Within DFT (PBE), SiC7 (P-43m, no. 215) (-1% (001) biaxial strain) is found to have an atomic volume of 6.8 A^3/atom.
Within DFT (PBEsol), InGa4AlN6 (P3m1, no. 156) is found to have an atomic volume of 11.9 A^3/atom.
Within PET-OMat-S (machine-learned potential), SnGeSi2O8 (P3m1, no. 156) is found to have an atomic volume of 20.9 A^3/atom.
CuAu-ordered GaAlAs2 was studied in r2SCAN+rVV10, where its atomic volume equals 22.6 A^3/atom.
Within DFT (PBEsol), ZnTe (P63mc, no. 186) (+0.75% [11-20] uniaxial strain) is found to have an atomic volume of 27.8 A^3/atom. As measured, unstrained ZnTe (F-43m) has a volume of 28.08 Å³/atom (diffraction).
MgZnAl4O8 (F-43m) (at 20 GPa) was studied in CHGNet 0.3.0 (machine-learned potential), where its atomic volume equals 8.9 A^3/atom.
In2PAs (Cm, no. 8) (+1% [100] uniaxial strain) was studied in DFT (PBE), where its atomic volume equals 28.1 A^3/atom.
SnSSe (P3m1, no. 156) was studied in PET-MAD-S 1.6+D3(BJ) (machine-learned potential), where its atomic volume equals 24.4 A^3/atom.